Simulation summary

Calculations on Cs4Ni3O7 (cesium nickel oxide) (C2) with r²SCAN+U yield an energy of formation of -1.18 eV per atom.

Calculations on KClO4 (Pnma) with r2SCAN yield an energy of formation of -0.74 eV per atom. In the lab, it shows a formation enthalpy of -0.7461 eV/atom (298 K).

With PBE, we obtain for TiTa2Ir5 (P4/mmm) an energy of formation of -0.63 eV per atom.

Calculations on aluminum tetraoxycarbide (Al4CO4) (Cmc21) with r2SCAN yield an energy of formation of -2.51 eV per atom. In experiments on it, the formation enthalpy is -2303 kJ/mol (powder, 298.15 K, vapour pressure measurements).